Simulation summary

copper germanium telluride (Cu₂GeTe₃) [Imm2, No. 44], -2% biaxial strain parallel to (100) / PBEsol / cell parameter a 4.359 angstrom / cell length b 12.31 angstrom / c 5.748 angstrom / ρ 6.273 g/cm3 / mean nearest-neighbour (NN) spacing 2.533 angstrom / min. Ge–1NN distance 2.599 angstrom [observed: Cu2GeTe3 (Imm2): a = 4.212 Å (X-ray powder diffraction, on the paper's own axes); unstrained Cu2GeTe3 (tetragonal): density 6.13 g/cm³ (X-ray density, X-ray diffraction)]
GeSi₁₁ [P4̄m2, No. 115] / Tersoff (force field) / V/N 20.2 Å^3/atom